Computed values

AgCd2GaSe4 [#8] by HSE06 → calculated band gap 0.65 eV [observed: AgCd2GaSe4 (Pmn21): band gap 1.7 eV (293 K, optical absorption edge)]
Mg4Pt5Al [#123], Mg_{Pt}^0 defect (site 1 of 3), 40-atom cell, μi = μi(pure element) by PET-OMat-S (machine-learned potential) → formation energy 1.59 eV
Zr3MoSi2 [Pmc21], neutral Zr vacancy (site 3 of 3), 24-atom cell, from the pure elements by r2SCAN → formation energy 3.44 eV
V2RhPt3 [Pmm2], (110) surface, 4.4 Å film by r2SCAN → density of states within about 0.2 eV of the Fermi level 0.844 states/eV per atom
CuTeSe [P213], (001) surface, 9.4 Å film by PET-MAD-S 1.6 (machine-learned potential) → surface energy 0.16 J/m2
(11-20) ordered V2In0.5Ga0.5C surface [#187], 5.9 Å thick layer by HSE06 (remark: doubtful: it includes the strain energy of another functional's geometry) → surface energy 2.51 J/m2
(111) Y3Al surface [#221], 8.2 Å thick layer by r2SCAN+rVV10 → density of states within about 0.2 eV of the Fermi level 1.141 states/eV per atom
NaCrF6 [Fm-3m], (001) surface, 8.1 Å film by r2SCAN-L → largest spin moment on one atom 0.935 μB
Ta3Pt4 [#139] by r2SCAN → density of states within about 0.2 eV of the Fermi level 0.433 states/eV per atom
RaCa2Sb2 [#164] by PBEsol → hole mass (harmonic mean over directions) 0.487 m_e, shear modulus (Hill average) 17.34 GPa, Young's modulus (Hill average) 43.98 GPa, elastic constant C11 53.83 GPa, elastic constant C12 24.80 GPa
(100) MnBiS2Br surface [#12], 18.7 Å thick layer by PBEsol (remark: not the ground state) → work function 3.91 eV
(100) Pt2CuGa surface [#139], 9.9 Å thick layer by HSE06 → work function 4.86 eV
diiron silicide [#164], Os_{Fe} defect (next to 8 Fe), 1 of 24 replaced by r2SCAN (remark: doubtful) → density of states within about 0.4 eV of the Fermi level 0.598 states/eV per atom, spin polarisation near the Fermi level -29.62 %, net spin moment of the cell 38.78 μB, largest spin moment on one atom 2.817 μB
Hf2CoSi2 [C2/m] by HSE06 (remark: doubtful: it includes the strain energy of another functional's geometry) → formation energy -0.78 eV/atom
Mg4Au3As [#166] by PBEsol → volume 17.8 Å³/atom
(110) Mg3Au2In surface [#26], 11.9 Å thick layer by r2SCAN → work function 3.85 eV
(010) ordered In0.5Al0.5P0.5As0.5 surface [#8], 6.1 Å thick layer by PBEsol → ionization potential 5.31 eV
Hf2TaSe3Te3 [#8] by r2SCAN+D3(BJ) → calculated band gap 0.00 eV
YbHg2 [P6/mmm], La substituting for Yb, 1 in 12 by PBEsol (remark: doubtful: the average over energy may be far from the value at the Fermi level itself, and can even change the other way) → density of states within about 0.4 eV of the Fermi level 3.598 states/eV per atom
tungsten digermanide [#139] by PBEsol → density of states within about 0.4 eV of the Fermi level 0.273 states/eV per atom
CdHgAsBr [#51], 2D form, 1 layer thick by r2SCAN+D3(BJ) → calculated band gap 1.88 eV
MoRh2 [#62] by LDA → density of states within about 0.4 eV of the Fermi level 0.693 states/eV per atom
TaMo7Ga4C4 [#39], two widely spaced dopants by HSE06 (remark: doubtful: it includes the strain energy of another functional's geometry) → interaction energy of the pair (negative for attraction) 0.012 eV
Co3Si [#194], Mg_{Si} defect, 1 of 6 replaced by PBEsol (remark: doubtful: the cells may be in different spin or electronic states, so their differences needn't come from the stated change) → density of states within about 0.4 eV of the Fermi level 1.336 states/eV per atom